Formula & Space group & measured & Method & Remark & Result \\
\hline
RuN$_{2}$ & Pnnm & - & r2SCAN & metallic, and in good metals electrons carry most of the heat & electronic thermal conductivity by Wiedemann Franz at 300 K 23 W/(m K); bulk over shear modulus 1.72; longitudinal sound speed 8.32 km/s; transverse sound speed 4.76 km/s; mean sound speed 5.29 km/s; Debye temperature 758 K; minimum lattice thermal conductivity 2.3 W/(m K) \\
MgSc3Hf2N6 & C2/m & - & r2SCAN & - & field gradient Vzz (Mg) 0.17 ×10²¹ V/m²; field gradient's asymmetry (Mg) 0.16; quadrupole coupling size (Mg) 0.817 MHz; highest NQR line (Mg) 0.244 MHz; field gradient Vzz (Hf) -3.04 ×10²¹ V/m²; field gradient's asymmetry (Hf) 0.52 \\
YSc$_{2}$S$_{4}$ & Cmcm & - & r2SCAN & - & states at the Fermi level per eV per atom of its element (Y 4d) 0.32; states at the Fermi level per eV per atom of its element (Sc 3d) 1.05; states at the Fermi level per eV per atom of its element (S 3p) 0.054 \\
HfZr$_{5}$ & P6/mmm & - & r2SCAN & - & permittivity at 633 nm (ε1) 3.9; permittivity at 633 nm (ε2) 23 \\
Ca$_{3}$Ag$_{3}$Ga$_{8}$ & Immm & - & r2SCAN & - & mean Bader basin volume (Ca) 13.9 Å³; mean Bader basin volume (Ag) 21.2 Å³; mean Bader basin volume (Ga) 20.7 Å³ \\
CN$_{3}$SO$_{2}$F$_{3}$ & P2$_{1}$/c & - & r2SCAN+rVV10 & - & mean Bader charge (C) 1.92 e; mean Bader charge (N) -0.14 e; mean Bader charge (S) 3.14 e; mean Bader charge (O) -1.33 e; mean Bader charge (F) -0.66 e \\
Hf2VCo3 & R-3m & - & r2SCAN & - & permittivity at 633 nm (ε1) 6.4; permittivity at 633 nm (ε2) 29 \\
BaGe & Cmcm & - & r2SCAN & - & nearest neighbours (Ge–Ge) 2.65 Å; nearest neighbours (Ba–Ge) 3.45 Å \\
SrLa$_{4}$Se$_{5}$ & C2/m & - & r2SCAN+rVV10 & - & reflectance (450 nm) 11 %; reflectance (550 nm) 21 %; reflectance (633 nm) 20 %; reflectance (650 nm) 23 % \\
MnV$_{2}$TeO$_{7}$ & P-1 & - & r2SCAN+U & - & bulk modulus 67 GPa \\
Zr4PTe4 & C2/m & - & r2SCAN+rVV10 & - & wavelength (dip in reflectance) 400 nm; reflectance (dip in reflectance) 35 % \\
Mn$_{5}$NiRh$_{4}$ & P4/mmm & - & r2SCAN & - & states at the Fermi level per eV per atom of its element (Mn 3d) 0.45; states at the Fermi level per eV per atom of its element (Ni 3d) 0.16; states at the Fermi level per eV per atom of its element (Rh 4d) 0.79 \\
Ba$_{2}$PdRuO$_{6}$ & I4/m & - & r2SCAN & - & volume 14.0 Å³ per atom \\
RbMn$_{4}$S$_{8}$ & R-3m & - & r2SCAN & - & states at the Fermi level per eV per atom of its element (Mn 3d) 0.48; states at the Fermi level per eV per atom of its element (S 3p) 0.17 \\
MgPdAuIn & F-43m & - & r2SCAN & - & wavelength (dip in reflectance) 570 nm; reflectance (dip in reflectance) 34 % \\
Ni$_{13}$Pd$_{2}$ & P-1 & - & r2SCAN & - & electrons per atom (filled shells, Ni 3d) 8.8; band centre from the Fermi level (filled shells, Ni 3d) -2.24 eV; electrons per atom (filled shells, Pd 4d) 9.3; band centre from the Fermi level (filled shells, Pd 4d) -3.42 eV \\
Sr2IrP & Amm2 & - & r2SCAN+rVV10 & - & field gradient Vzz (P) -2.11 ×10²¹ V/m²; field gradient's asymmetry (P) 0.47 \\
NaTl3Os2O9 & Cmcm & - & r2SCAN & - & volume 15.4 Å³ per atom \\
NiPt & Pm & Ni0.5Pt0.5 (alloy, Fm-3m): saturation moment per atom = 0.22 μB (average moment per atom) & r2SCAN & - & magnetic moment 0.62 μB per atom \\
Rb$_{2}$CdZn$_{2}$O$_{4}$ & C2/m & - & r2SCAN & - & nearest neighbours (Zn–O) 1.94 Å; nearest neighbours (Cd–O) 2.28 Å; nearest neighbours (Rb–O) 2.96 Å \\
CaAl$_{4}$O$_{7}$ & Pmn2$_{1}$ & - & r2SCAN & - & electrons per atom (filled shells, Al 3p) 0.7; band centre from the valence band top (filled shells, Al 3p) -3.04 eV; electrons per atom (filled shells, O 2p) 5.2; band centre from the valence band top (filled shells, O 2p) -2.07 eV \\
ordered BaIn$_{0.75}$Ga$_{0.25}$ & Pmm2 & - & r2SCAN & - & formation energy -0.52 eV per atom \\
C14H10CuN4O6S2 & P-1 & - & r2SCAN+rVV10 shifted to the HSE06 gap & - & refractive index at 589 nm (at 44° from b) 1.51; refractive index at 589 nm (at 29° from a) 1.97; refractive index at 589 nm (at 47° from b) 1.99 \\
ZrRuAl5 & P4/mmm & - & r2SCAN & - & electrons per atom (filled shells, Zr 4d) 3.4; band centre from the Fermi level (filled shells, Zr 4d) -2.53 eV; electrons per atom (filled shells, Ru 4d) 7.8; band centre from the Fermi level (filled shells, Ru 4d) -2.80 eV; electrons per atom (filled shells, Al 3p) 2.0; band centre from the Fermi level (filled shells, Al 3p) -3.68 eV \\